DFT results

Compound & Symmetry & Case & Theory & Remark & Result & experimental value \\
\hline
MoPd2Au2 & P-3m1 & (10-10) surface, 7.2 Å film & HSE12s & - & calculated bandgap 0.0 eV & - \\
Ca3PdAg2 & P4/mmm & Au substituting for Pd, 1 in 4 & GGA-PBEsol & - & substitution energy E_sub -0.2 eV & - \\
hexagonal LiBaBi & P6₃/mmc, hexagonal & substitutional tin impurity at the bismuth site, sublattice concentration 1/8 & r2SCAN+SOC & doubtful: it includes the strain energy of another functional's geometry & substitution energy E_sub 1.3 eV & - \\
cubic BaY₂O₄ & Fd3̄m, cubic & - & AK13 & - & hole conductivity effective mass (directional harmonic mean) 1.641 mₑ & - \\
Mg3Sn5O8 & Pm & neutral Sn vacancy (site 3 of 5), 32-atom cell, from the pure elements & r2SCAN+D3(BJ) & - & formation energy E_f 2.1 eV & - \\
Co8Ni & I4/mmm & neutral Co vacancy (next to 10 Co and 2 Ni), 27-atom cell & r2SCAN meta-GGA & - & average outward relaxation of the first-neighbor shell around the defect -0.014 Å; max. displacement of host atoms 0.024 Å & - \\
monoclinic LuO₂ & C2/m, monoclinic & (010) face, slab thickness = 7.1 Å & HSE06 hybrid DFT & - & calculated bandgap 3.8 eV & - \\
monoclinic LaRuSi₂ & P2₁/m, monoclinic & substitutional barium impurity at the lanthanum site, sublattice concentration 1/8 & mBEEF & doubtful: it includes the strain energy of another functional's geometry & substitution energy E_sub 1.8 eV & - \\
tetragonal CsPb₂F₅ & I4/mmm, tetragonal & (100) face, slab thickness = 11.8 Å & r2SCAN meta-GGA & doubtful: the cell's symmetry or starting geometry may have kept it from a lower structure & ionization energy 5.2 eV & - \\
tetragonal V₅W₃Pd₄ & I4mm, tetragonal & - & r2SCAN meta-GGA & - & atomic volume 15 Å^3/atom & - \\
tetragonal ordered CsMg₀.₅Cd₀.₅As & P4̄m2, tetragonal & - & DFT-LDA & - & atomic volume 29 Å^3/atom & - \\
tetragonal Na₂TlPO₄ & I4̄2m, tetragonal & - & HSE06 hybrid DFT & - & length of lattice vector a 5.617 Å; lattice parameter c 7.482 Å; mass per unit volume 4.857 g/cm^3; average nearest-neighbor distance 1.905 Å; mean bond length at the Na site for 4-fold coordination 2.329 Å & - \\
orthorhombic Mg₅Rh₆Te & Cmmm, orthorhombic & - & GGA-PBEsol & - & lowest zone-center optical phonon frequency (negative if imaginary) 99.06 cm-1 & - \\
monoclinic CaFeGe₂O₆ & C2/c, monoclinic & - & r2SCAN meta-GGA & - & length of lattice vector a 10.28 Å; b-axis length 8.897 Å; lattice parameter c 5.383 Å; mass per unit volume 4.669 g/cm^3; average nearest-neighbor distance 1.841 Å; ∠(a, c) of the conventional cell 103.1 ° & a = 10.178, b = 9.055, c = 5.432 Å (295 K, neutron powder diffraction, on the paper's own axes) \\
tetragonal Zr₃Fe₂Cu & P4/mmm, tetragonal & (101) face, slab thickness = 8.9 Å & r2SCAN meta-GGA & - & DOS within ~0.2 eV of EF 0.721 states/eV per atom & - \\
tetragonal ordered Cd₀.₅Hg₀.₅Se₀.₂₅Te₀.₇₅ & P4̄m2, tetragonal & substitutional gallium impurity at the mercury site, sublattice concentration 1/8 & r2SCAN meta-GGA & - & substitution energy E_sub 0.2 eV & - \\
Ce2In & P63/mmc & (11-20) surface, 5.4 Å film & GGA-PBEsol & - & maximum local spin moment 0.200 μB & - \\
Pb5S3Te2 & R-3m & (010) surface, 4.3 Å film & HSE06 hybrid DFT & - & ionization energy 5.0 eV & - \\
tetragonal W₃GeSi₅ & I4mm, tetragonal & - & HISS & - & DOS within ~0.2 eV of EF 0.052 states/eV per atom & - \\
tetragonal Mg₂Sc₂Ir₄B & I4/mmm, tetragonal & (101) face, slab thickness = 18.7 Å & r2SCAN+SOC & - & DOS within ~0.2 eV of EF 0.240 states/eV per atom & - \\
tetragonal ScFe₁₂ & I4/mmm, tetragonal & - & GGA-PBEsol & - & DOS within ~0.4 eV of EF 1.309 states/eV per atom; degree of spin polarisation around EF 13.60 %; maximum local spin moment 2.224 μB & - \\
orthorhombic Ca₃InGa & Cmcm, orthorhombic & (001) face, slab thickness = 5.3 Å & HSE06 hybrid DFT & - & vacuum work function 3.1 eV & - \\
monoclinic ordered MgZr₀.₅Ti₀.₅N₂ & P2/m, monoclinic & substitutional tantalum impurity at the zirconium site, sublattice concentration 1/4 & HSE06 hybrid DFT & - & calculated widest band gap in the vicinity of the Fermi level 1.397 eV; calculated electronic gap between occupied and empty levels 0.000 eV & - \\
La₂Rh₂Zn & - & (001) surface slab, thickness ≈ 12 Å, indices referred to the ordered cell, Pt substituted for the outermost Rh & optB88-vdW & - & vacuum work function 3.4 eV & - \\
AgP3O8 & C2/m & (110) surface, 4.1 Å film & HSE06 hybrid DFT & - & calculated bandgap 5.1 eV & - \\
rhombohedral Zn₆InGa₈ & R3̄, rhombohedral & - & HSE06 hybrid DFT & - & DOS within ~0.4 eV of EF 0.291 states/eV per atom & - \\
Sr3Au2Ga4 & C2/m & - & r2SCAN meta-GGA & - & minimum atomic pair distance r_min 2.590 Å & - \\
tetragonal EuRu₂P₂ & I4/mmm, tetragonal & substitutional osmium impurity at the ruthenium site, sublattice concentration 1/10 & r2SCAN meta-GGA & doubtful: it relaxed to a cell whose proportions differ from the given one's by over 8% & DOS within ~0.4 eV of EF 0.942 states/eV per atom; degree of spin polarisation around EF 67.16 %; total magnetic moment per cell 34.25 μB; maximum local spin moment 6.847 μB & - \\
orthorhombic La₃Ag₂NiGaSn₂ & Amm2, orthorhombic & - & HSE06 hybrid DFT & - & calculated bandgap 0.0 eV & - \\
beta-Y2Si2O7 & C2/m & - & BLYP & - & calculated widest band gap in the vicinity of the Fermi level 5.012 eV; calculated electronic gap between occupied and empty levels 5.012 eV & - \\
tetragonal CoPtNi₂Al₄ & P4mm, tetragonal & - & PBEsol+SOC & - & magnetization M 0.0 μB/atom & - \\
monoclinic In₃Ga₃PSb₅ & Cm, monoclinic & substitutional cadmium impurity at the indium site (next to 1 P and 3 Sb), sublattice concentration 1/9 & HSE06 hybrid DFT & - & substitution energy E_sub 0.7 eV & - \\